DFT (r2SCAN) run on Co3GeNb2 (P63/mmc, no. 194), (10-10) surface plane finished: surface energy = 2.45 J/m²
hybrid DFT (HSE06) run on AlMg3NaTe5 (P213, no. 198) finished: theoretical band gap = 2.97 eV
DFT (r2SCAN) run on Ca2HfO6Zr (P21/c, no. 14) finished: theoretical least direct gap = 4.78 eV
a learned potential, on a structure that the potential relaxed and DFT didn't run on CoLi11O24 (C2/m, no. 12) finished: volume by a learned potential, on a structure that it relaxed and DFT didn't = 8.72 Å³ per atom, formation energy by a learned potential, on a structure that it relaxed and DFT didn't = -1.000 eV per atom, energy above rivals by a learned potential, on a structure that it relaxed and DFT didn't = 133 meV per atom
r²SCAN+rVV10 run on CaCl6Cs2Mg (Fm-3m, no. 225) finished: hole self-trapping energy = 0.71 eV, depth of the self-trapped hole's level = 2.27 eV
HSEsol run on MgN4ReSc (P4122, no. 91) finished: volume = 11.4 Å³ per atom
DFT-PBEsol run on Ir4NbZn3 (C2/m, no. 12) finished: net magnetic moment = 0.00 μB per atom
DFT (r2SCAN) run on YCo3B2 (P6/mmm), (0001) surface finished: surface energy = 2.39 J/m²
r²SCAN+rVV10 run on Rb4NaLi3O4 (Cm) finished: volume = 16.9 Å³ per atom
r²SCAN+rVV10 run on As4Be3I4Zn5 (P1, no. 1) finished: shear modulus = 20 GPa, Young's modulus = 51 GPa
DFT (r2SCAN) run on hexagonal lanthanum(III) oxide finished: bulk modulus = 122 GPa [observed: bulk modulus 113 GPa (powder, high-pressure equation of state)]
DFT (r2SCAN) run on BaLaMgO6Sb (Pc, no. 7) finished: density = 6.55 g/cm³, energy above competing phases = 22 meV/atom, cohesive energy = 5.55 eV/atom
DFT (r2SCAN) run on As4CoMn3 (P-3m1, no. 164), (10-13) surface plane finished: work function = 4.58 eV
DFT (r2SCAN) run on LaSc18Hf5N24 (I4/mmm) finished: surface energy of the lowest termination of the easiest face = 0.83 J/m², work function of the lowest termination of the easiest face = 1.17 eV
r²SCAN+rVV10 run on In4MgN4O (Pmc21, no. 26) finished: bulk modulus = 136 GPa
DFT (r2SCAN) run on Li7AgCo8C32O32 (Cm) finished: volume = 16.6 Å³ per atom
r²SCAN+U+rVV10 run on O5Ti2Tl2 (C2/m, no. 12) finished: net magnetic moment = 0.00 μB per atom
DFT (r2SCAN) run on niobium mononitride (Pm-3m, no. 221) finished: formation energy = -0.73 eV per atom [observed: NbN (phase not stated): formation enthalpy -56.2 kcal/mol, or -1.22 eV/atom (298 K)]
GW (G₀W₀@r²SCAN) run on SiC (P63) finished: theoretical band gap = 3.65 eV [observed: SiC (phase not stated): band gap 3.26 eV]
r²SCAN+rVV10 run on KMo3Se3 (P63/m, no. 176) finished: formation energy = -0.83 eV per atom
hybrid DFT (HSE06) run on Sm3Ni3Sb4 (I-43d) (remark: 4f levels left out) finished: theoretical band gap = 0.00 eV
DFT (r2SCAN) run on Al2In2N3Ti6 (R-3m, no. 166) finished: formation energy = -1.12 eV per atom
DFT (r2SCAN) run on O2Pb3Y2 (I4/mmm, no. 139), (105) surface plane finished: work function = 3.43 eV
r²SCAN+rVV10 run on BeS2Zn (Pna21, no. 33) finished: density = 3.45 g/cm³, energy above competing phases = 12 meV/atom, cohesive energy = 4.02 eV/atom